Computed values

PtCl₃I (space group #12), +2.4% (001) biaxial strain, out-of-plane dimension fixed; r2SCAN+D3(BJ); wavenumber of the lowest-lying optical phonon at the Brillouin zone centre (negative if imaginary): 48.56 cm⁻¹
GaZr₄N₂S (space group #187); DFT (r2SCAN); electronic DOS in a window of about ±0.2 eV centered on the Fermi energy: 0.371 states/eV per atom
SnMgAg₂S₃Se (space group #8); vdW-DF3-opt1; calculated energy gap: 0.24 eV
SrLaAg2Ga2 (space group P-3m1), -1.2% uniaxial strain along [11-20]; r2SCAN+D3(BJ)-ATM; electronic DOS in a window of about ±0.2 eV centered on the Fermi energy: 0.896 states/eV per atom; strain energy: 0.346 meV atom⁻¹; uniaxial stress σ (positive in tension): -0.431 GPa
NiPt₂Zr (space group #123); SevenNet-l3i5 (machine-learned potential); formation enthalpy: -0.85 eV per atom
CaSr₃SiGeO₈ (space group #5); DFT-PBEsol; Voigt–Reuss–Hill shear modulus: 31.90 GPa; Hill-averaged Young's modulus: 85.44 GPa; ω_max(Γ) of the simulation cell: 866.9 cm⁻¹; energy relative to the composition-weighted average of Sr₄SiGeO₈ and Ca₄SiGeO₈ in their F222 forms: 8.429 meV atom⁻¹; isotropic Poisson ratio (VRH): 0.339; isotropic aggregate V_P: 5.559 km/s
chalcopyrite GaCuS₂, -1% [110] uniaxial strain; hybrid DFT (HSE06) (remark: without LO-TO splitting); highest-frequency Γ mode without LO–TO splitting: 367 cm⁻¹; vs experiment: unstrained GaCuS2 (chalcopyrite, I-42d): highest zone-centre phonon = 372 cm⁻¹ (Raman spectroscopy)
AlHfC₂ (space group #123), +1.2% [001] uniaxial strain; MS0; electronic DOS in a window of about ±0.2 eV centered on the Fermi energy: 0.571 states/eV per atom; average band velocity magnitude at E_F: 4.636 10⁵ m/s; strain energy: 1.226 meV atom⁻¹; uniaxial stress σ (positive in tension): 3.132 GPa
Mg2LaGdSc4Pt4 (space group C2/m); hybrid DFT (HSE06); volume per atom: 21.5 A^3/atom
SnNb₅ (space group #65); hybrid DFT (HSE06) (remark: without LO-TO splitting); highest-frequency Γ mode without LO–TO splitting: 250 cm⁻¹
HfSi₂ (space group #180), constrained to the VSi₂ lattice; hybrid DFT (HSE06); calculated energy gap: 0.00 eV; vs experiment: unstrained HfSi2 (Cmcm): band gap = 0 eV (metallic, no gap)
Ta2PtPd (space group Cmmm), +1.5% biaxial strain in the (001) plane, other dimensions held; DFT (r2SCAN) (remark: without LO-TO splitting); highest-frequency Γ mode without LO–TO splitting: 185 cm⁻¹
ordered Ta₀.₇₅Nb₀.₂₅Rh (space group #139); PET-OMat-S (machine-learned potential); volume per atom: 15.9 A^3/atom
BiIn₄Sb₃ (space group #107), at p = 0.5 GPa; MACE-MPA-0 (machine-learned potential); volume per atom: 30.5 A^3/atom
Hg₂Cd₄S₄TeSe (space group #1); DFT (LDA); volume per atom: 26.4 A^3/atom
BiScS₃ (space group #161), -0.8% [11̄00] uniaxial strain; DFT-PBEsol; wavenumber of the lowest-lying optical phonon at the Brillouin zone centre (negative if imaginary): 57.27 cm⁻¹
ScYN₂ (space group #59), ε_biax = +1.5% in the (001) plane; PET-OMat-S+D3(BJ) (machine-learned potential); strain energy: 7.035 meV atom⁻¹; half-trace of the in-plane stress tensor (compression negative): 5.726 GPa
ZnRh₅ (space group #123); DFT (r2SCAN); volume per atom: 13.6 A^3/atom
In₂Ag₂MgBa (space group #164); hybrid DFT (HSE06); formation enthalpy: -0.31 eV per atom
Sn₂TiBa₃O₉ (space group #164); r2SCAN-L (remark: doubtful); directional harmonic mean hole mass ⟨1/m_h*⟩⁻¹: 1.154 m_e
W₃Mo₃Nb₂Ta₄ (space group #139); DFT (r2SCAN); volume per atom: 16.7 A^3/atom
Pt₃YP (space group #99); DFT (r2SCAN); phonon resistivity ρ_ph perpendicular to c at T = 300 K: 34.59 μΩ cm; phonon resistivity ρ_ph parallel to c at T = 300 K: 28.40 μΩ cm; electron-phonon coupling constant λ: 0.483; electron mean free path λ (300 K): 5.617 nm
NbTaSc₂O₈ (space group #3); DFT-PBEsol; ε(0): 25.1
Sn₂CaSe₃ (space group #71), applied [001]–[010] shear of +0.75%; r2SCAN+D3(BJ) (remark: doubtful); directionally averaged long-wavelength refractive index: 3.975
PdSn2 (space group Fm-3m), -3% uniaxial strain along [001]; DFT (r2SCAN); wavenumber of the lowest-lying optical phonon at the Brillouin zone centre (negative if imaginary): 121.5 cm⁻¹
LiBa₂O₂Br (space group #166); SevenNet-0 (machine-learned potential) (remark: without LO-TO splitting); highest-frequency Γ mode without LO–TO splitting: 705 cm⁻¹
In₂Au₂Te₃Se (space group #1); DFT (r2SCAN); volumetric mass density: 7.221 g/cm^3; mean nearest-neighbour distance: 2.642 angstrom; cell length a: 4.531 angstrom; lattice constant b: 7.369 angstrom; unit-cell edge length c: 7.654 angstrom; mean Te–neighbor distance (3 nearest neighbors): 2.738 angstrom
Ag₂Pd₆Zr₃Hf (space group #107); SevenNet-0 (machine-learned potential); compression modulus: 142 GPa
alpha-Bi2O3 (space group P21/c), +1.6% biaxial strain in the (001) plane, other dimensions held; DFT (r2SCAN); ε(0): 31.4; vs experiment: unstrained Bi2O3 (P21/c): static permittivity = 18.2 (298 K, at 2 MHz)
Hf₅Si (space group #155); PET-OMat-S (machine-learned potential); volume per atom: 20.8 A^3/atom
AlIn₂ScN₄ (space group #166), ε_biax = +2.4% in the (0001) plane; PBEsol on HSE06 bands + SOC; orientation-averaged electron mobility at 300 K: 807.8 cm² V⁻¹ s⁻¹; mean μ_e in the strained plane at 300 K: 782.7 cm² V⁻¹ s⁻¹; μ_n (300 K, normal to strain plane): 858.1 cm² V⁻¹ s⁻¹; one-third of the trace of the hole mobility tensor at 300 K: 44.56 cm² V⁻¹ s⁻¹; average hole drift mobility in the plane of strain at 300 K: 25.99 cm² V⁻¹ s⁻¹; mobility of holes along the normal to the strained plane at T = 300 K: 81.70 cm² V⁻¹ s⁻¹
Ga₆Se₅S (space group #156), +1.6% [11̄00] uniaxial strain; HSE06+D3(BJ); volume per atom: 23.3 A^3/atom